Formula & Space group & Method & Volume [Å3/atom] & experiment \\
\hline
BeB2N2 & P3m1, no. 156 & DFT-r2SCAN & 6.5 & - \\
LiCo2Mn3O8 & C2/m, no. 12 & DFT-r2SCAN & 9.9 & - \\
CoSnF6 & R-3 & r²SCAN+U & 13.4 & volume = 13.65 Å³/atom (diffraction) \\
NaSrMnRuO6 & P1 & r²SCAN+U & 11.0 & - \\
LiBaP7 & Ama2, no. 40 & DFT-r2SCAN & 24.4 & - \\
Sr3Ca2Fe3O12 & R3 & r²SCAN+U & 12.1 & - \\
PdIBr & Pc, no. 7 & r²SCAN+rVV10 & 28.8 & - \\
NaHgSb & P6_3/mmc, no. 194 & DFT-r2SCAN & 29.3 & - \\